Compound  Space group  System  Theory  Remark  Result  observed
Ca2 O4 Si1  P6_3mc, #186  -  HSE06@PBE  -  theoretical smallest direct gap 4.897 eV  -
As1 Ca3 N1  Pnma, #62  +1.5% biaxial strain in the (010) plane  PBE0@PBE  -  theoretical smallest direct gap 2.608 eV  -
B1 Mg2 O6 V1  R3, #146  -1.5% uniaxial strain along [11-20]  PET-MAD-S 1.6 (machine-learned potential)  -  energy relative to the unstrained cell 1.705 meV/atom; uniaxial stress, positive in tension -3.897 GPa  -
BiRuO3  R3c  -  MACE-MPA-0 (machine-learned potential)  -  shear modulus (Hill average) 36.33 GPa; Young's modulus (Hill average) 99.25 GPa; elastic constant C11 211.5 GPa; elastic constant C12 155.1 GPa; elastic constant C13 92.69 GPa; elastic constant C33 116.0 GPa  -
Ge2 Ni1 Pd1  Pmn2_1, #31  +0.5% uniaxial strain along [001]  MACE-MPA-0 (machine-learned potential)  -  energy relative to the unstrained cell 0.093 meV/atom; uniaxial stress, positive in tension 0.399 GPa  -
cubic perovskite BaTiO3  -  +1.6% biaxial strain in the (001) plane  GGA-PBEsol  -  theoretical smallest direct gap 1.813 eV  unstrained BaTiO3 (Pm-3m): band gap = 3.41 eV (thermal gap from high-temperature equilibrium conductivity (above 600 C), conductivity minimum vs PO2)
Ag1 Mo1  Cmmm, #65  -  rSCAN  -  density of states within about 0.2 eV of the Fermi level 0.650 states/eV per atom; mean Fermi velocity 5.961 10⁵ m/s  -
orthorhombic GeS  -  -  r²SCAN  -  mean electron effective mass 0.32 m_e  -
Cl1 Fe1 O3 Sr2  P4/nmm, #129  -  PET-OMat-S (machine-learned potential)  -  volume 16.4 Å³/atom  volume = 15.72 Å³/atom (diffraction)
cubic perovskite SrNbO3  Pm-3m  -  DFT-LDA  -  bulk modulus 204 GPa  -
Bi1 Ni1 O6 Sr3  C2/c, #15  -  r²SCAN  -  net magnetic moment 0.09 μB/atom  -
Ag2 In1 Mg1  Fm-3m, #225  -  GGA-PBEsol  without LO-TO splitting  highest zone-center phonon frequency 214 cm-1  -
C2 Y1 Zn3  P6/mmm, #191  -  GGA-PBEsol  -  volume 12.6 Å³/atom  -
Bi1 I1 Te1  -  ultrathin sheet  GGA-PBEsol  -  hole mass (harmonic mean over directions) 0.718 m_e; mean in-plane Young's modulus of the sheet 26.06 N/m  -
ordered MnSe0.5Te0.5  R3m, #160  spins ferromagnetic  LAK  doubtful: it includes the strain energy of another functional's geometry  formation energy -0.71 eV/atom  -
α-BiB3O6  -  -  GGA-PBE  -  volume 12.4 Å³/atom  volume = 11.13 Å³/atom (diffraction)
Hg2 Pb3 Te5  C2/m, #12  -  MACE-MPA-0 (machine-learned potential)  -  formation energy -0.25 eV/atom  -
Co4 Ga1 Ge3  R3, #146  -2% biaxial strain in the (11-20) plane  GGA-PBEsol  -  lattice constant c 7.850 Å; density 9.243 g/cm³; mean distance to the nearest neighbour 2.346 Å; shortest distance from Ga to its first shell of neighbours 2.371 Å; longest distance from Ga to its first shell of neighbours 2.857 Å; strain normal to the (11-20) plane 1.849 %  -
Ag  Fm-3m  -  GGA-PBE  -  volume 17.8 Å³/atom  volume = 17.05 Å³/atom (293 K, diffraction)
Al12 Cr1 Mo1 Ti2  P4/mmm, #123  +0.75% uniaxial strain along [100]  GGA-PBEsol  -  volume 15.1 Å³/atom  -
Ag8 Ca3  Im-3m, #229  -  GGA-PBEsol  -  volume 21.3 Å³/atom  -
Ag3 Au1 I4 In4 N4  C2, #5  +1.2% uniaxial strain along [010]  PET-OMat-S (machine-learned potential)  -  volume 25.3 Å³/atom  -
Ge6 Hf3 Mn3 Y1  P6mm, #183  -  r²SCAN  doubtful: it relaxed to a cell whose proportions differ from the given one's by over 8%  density of states within about 0.4 eV of the Fermi level 0.499 states/eV per atom; spin polarisation near the Fermi level -3.92 %; largest spin moment on one atom 3.618 μB  -
Ba2In2O5  I4/mmm  -  r²SCAN  doubtful: it includes the strain energy of another functional's geometry  energy relative to the Ima2 structure 151.7 meV/atom  -